DFT results

Cr4Al11 [P-1]
functional: r2SCAN
volume: 14.5 Å³ per atom

ZrIr2Co [P4/mmm], ε_biax = -3.6% in the (100) plane, all other strains zero
functional: WC
mean Fermi velocity: 4.304 10⁵ m/s

ordered Ta0.5Nb0.5C [P-6m2], under an applied pressure of 20 GPa
functional: HSE06
volume: 10.4 Å³ per atom

Rb3Ag3As2 [R-3m], lattice fixed to that of K3Ag3As2
functional: PBE0@PBE
calculated smallest direct gap: 2.492 eV

BaSiO3 [R-3m]
functional: SevenNet-0 (machine-learned potential)
volume: 12.3 Å³ per atom

rock-salt AlSb [Fm-3m]
functional: PBEsol
volume: 23.2 Å³ per atom
measured: AlSb (F-43m): volume 28.86 Å³/atom (diffraction)

TaW3S4Se4 [Imm2]
functional: MVS
density of states within about 0.4 eV of the Fermi level: 0.246 states/eV per atom

CrIr4 [I4/m]
functional: SevenNet-l3i5 (machine-learned potential)
volume: 14.0 Å³ per atom

IrSn [R-3m]
functional: r2SCAN
density: 14.41 g/cm³
mean distance to the nearest neighbour: 2.751 Å
lattice constant a: 3.175 Å
lattice constant c: 12.30 Å
shortest distance from Ir to another atom: 2.751 Å

Au3Cd [I4/mmm], under uniaxial strain of +2% in the [110] direction
functional: BEEF-vdW
density of states within about 0.2 eV of the Fermi level: 0.296 states/eV per atom
mean Fermi velocity: 13.48 10⁵ m/s
energy relative to the unstrained cell: 1.183 meV/atom
uniaxial stress, positive in tension: 0.908 GPa

C4H21NO6 [P21/m]
functional: HSE06+D3(BJ)
remark: doubtful
hole mass (harmonic mean over directions): 4.944 m_e

γ′-TaCo3, under uniaxial strain of +3% in the [111] direction
functional: LDA
volume: 11.5 Å³ per atom
measured: unstrained TaCo3 (Pm-3m): volume 12.36 Å³/atom (diffraction)

SeOCl2 [P21/m], under an applied pressure of 2 GPa
functional: HSEsol
calculated band gap: 3.55 eV

Hf4Ru3Co [Pmmm], +0.5% equibiaxial strain in (001)
functional: MS0
net magnetic moment: 0.16 μB per atom

MgSc2Ir [P4/mmm], +1% biaxial strain in the (110) plane, other dimensions held
functional: r2SCAN
density of states within about 0.2 eV of the Fermi level: 0.539 states/eV per atom
mean Fermi velocity: 4.337 10⁵ m/s
energy relative to the unstrained cell: 1.846 meV/atom
mean in-plane stress, positive in tension: 1.555 GPa

ordered W1.5Mo0.5CuAl5 [P4/mmm], -1% equibiaxial strain in (001)
functional: PET-OMat-S (machine-learned potential)
volume: 14.6 Å³ per atom